Calculated properties

1. Ge1 Hf1 S1 in P4/nmm, #129: r2SCAN+rVV10 compression modulus 138 GPa
2. Ti2CN in R-3m: r2SCAN, from the Fermi surface average plasma frequency ω$_p$ 6.20 eV
3. Ag1 In1 Se4 Si1(112) surface in I-4, #82: r2SCAN+rVV10 surface energy 0.58 J/m²
4. brizziite (NaSbO$_3$): Boltzmann equation in r2SCAN relative coherence contribution to the lattice thermal conductivity at 300 K (BTE, r2SCAN) 2.27 %, maximum-to-minimum directional phonon thermal conductivity ratio at 300 K from the r²SCAN functional 3.84, lowest directional κ$_L$ at 300 K (r2SCAN) 3.12 W/(m K), mean fractional phonon linewidth ⟨Γ/ω⟩ at T = 300 K from r²SCAN 1.3 %, r2SCAN BTE lattice thermal conductivity at 300 K, averaged over x, y and z 9.05 W/(m K)
5. rhombohedral Al$_4$C$_3$(0001) surface: r2SCAN+rVV10 ionization potential (IP) 4.17 eV
6. N4 Sc1 Ti3 in I4/mmm, #139: r2SCAN v$_F$ (rms) 6.49 10⁵ m/s, ω$_p$ (E ∥ a) 6.91 eV, plasma energy along the b direction 6.91 eV, unscreened plasma frequency along c 4.00 eV
7. Bi3 Sc4 Se1 in R-3m, #166: r2SCAN volume per atom 25.3 Å3/atom
8. CsCl-type TlI: r2SCAN, on the structure from PBE0 high-frequency dielectric constant calculated with r2SCAN 6.12; vs measured: TlI (Cmcm): electronic permittivity = 7.7 (square of refractive index, labelled sodium D line)
9. Al1 Pd5 Sb1(001) surface in P4/mmm, #123: r2SCAN vacuum work function 4.92 eV
10. Ta3CoAl2C in Fd-3m: r2SCAN mass per unit volume 11.57 g/cc, E$_{hull}$ (compound itself excluded from the hull) -44 meV/atom, E$_{coh}$ 6.78 eV/atom, total density of states (TDOS) at E$_F$ 0.38 per eV per atom
11. Zr3Ni4Si4 in Immm: r2SCAN mass per unit volume 6.42 g/cc, E$_{hull}$ (compound itself excluded from the hull) 55 meV/atom, E$_{coh}$ 5.79 eV/atom, total density of states (TDOS) at E$_F$ 0.58 per eV per atom
12. Ca1 Hg1 O2 in R-3m, #166, temperature: 300, mass of: Hg, mass: 112.4: Boltzmann equation in r2SCAN, with Hg's mass set to 112.4 relative coherence contribution to the lattice thermal conductivity at 300 K (BTE, r2SCAN, one element's mass changed) 1.03 %, four-phonon contribution to the total scattering rate of heat-carrying phonons at 300 K with one element's mass modified (BTE, r2SCAN) 6.6 %, mean free path Λ$_{50}$ at which the normalized cumulative κ$_{lat}$ reaches 0.5 (r²SCAN BTE, one element's mass modified, T = 300 K) 58.9 nm, lattice thermal conductivity along the a axis at 300 K from the Boltzmann transport equation in r2SCAN with the atomic mass of one element changed 15.58 W/(m K), b-direction κ$_{ph}$ at 300 K from the Peierls–Boltzmann equation at the r²SCAN level, with one element assigned a different atomic mass 15.58 W/(m K), lattice thermal conductivity along the c axis at 300 K (BTE, r2SCAN, one element's mass modified) 23.20 W/(m K)
13. Ba11 C2 N10 in P4$_2$/mnm, #136: r2SCAN mass per unit volume 5.12 g/cc, E$_{hull}$ (compound itself excluded from the hull) 29 meV/atom, E$_{coh}$ 4.43 eV/atom
14. Fe1 Mn3 Si4 in R3, #146: r2SCAN+DMFT at 600 K with a fixed double counting, paramagnetic, with an assumed rate for phonons DMFT-calculated dc resistivity in the PM phase at 600 K 186 μΩ·cm
15. Ba3 Lu2 O6 in Cmce, #64: r2SCAN mass per unit volume 7.20 g/cc, E$_{hull}$ (compound itself excluded from the hull) 16 meV/atom, E$_{coh}$ 6.16 eV/atom
16. Mg1 Mo2 S8 V2 in Imm2, #44: HSE06 calculated energy gap 1.40 eV
17. Cu1 Sc1 Si1 in Pnma, #62, spin-orbit: if heavy: isotropic Eliashberg theory in r2SCAN isotropic Eliashberg T$_c$ 0.0 K
18. In1 O1 Ti3 in Pm-3m, #221: r2SCAN enthalpy of formation -1.25 eV/atom
19. rutile RuO$_2$: r2SCAN enthalpy of formation -1.19 eV/atom; vs measured: formation enthalpy = -305 kJ/mol (tetragonal, 298 K)
20. Al1 Mo1 Zr1 in Imma, #74: r2SCAN compression modulus 154 GPa
21. Ni2In-type MnNiGa: r2SCAN volume per atom 13.0 Å3/atom
22. CuVF6 in P-1: r2SCAN enthalpy of formation -2.66 eV/atom
23. Y2ZrO5 in Pnma: r2SCAN volume per atom 14.2 Å3/atom
24. Cs2 Li2 O4 Ti1(010) surface in P-1, #2: r2SCAN surface energy 0.38 J/m²
25. Cu2InAlTe4 in I-4: r2SCAN volume per atom 28.8 Å3/atom
26. Cr3 Mo1(130) surface in Cmcm, #63: r2SCAN surface energy 3.04 J/m²
27. Pr2 S1 Te1(01-18) surface in R3m, #160: r2SCAN+rVV10 surface energy 1.08 J/m²
28. Ge2 O5 Sr1 in Pbam, #55: r2SCAN mass per unit volume 5.60 g/cc, E$_{hull}$ (compound itself excluded from the hull) 42 meV/atom, E$_{coh}$ 5.19 eV/atom
29. AuCu3-type YIn$_3$ in Pm-3m, #221: r2SCAN enthalpy of formation -0.53 eV/atom
30. SmPdGa in Pnma: r2SCAN modulus of rigidity (G) 23 GPa, Young's modulus E 63 GPa
31. Ga1 O6 Sr2 Ta1 in I4/m, #87: r2SCAN volume per atom 12.3 Å3/atom; vs measured: volume = 12.27 Å³/atom (298 K, diffraction)
32. Ba1 In2 Pt1 in Cmcm, #63: the Boltzmann equation for a metal (on r2SCAN's electron-phonon coupling, with PBEsol's spin-orbit correction) electron MFP at 300 K (r²SCAN, incl. SOC correction if any) 7.5 nm, phonon-limited electrical resistivity at 300 K (r2SCAN, including any spin-orbit correction) 33.43 μΩ·cm, r2SCAN resistivity of a square wire of width 8 nm at 300 K, including any spin-orbit correction 52.5 μΩ·cm, Drude relaxation time at 300 K 11.5 fs, ratio of worst-direction to best-direction resistivity in r2SCAN, after any SOC correction 1.39, r2SCAN electron-phonon resistivity at 300 K in the lowest-resistivity direction, including any SOC correction 29.12 μΩ·cm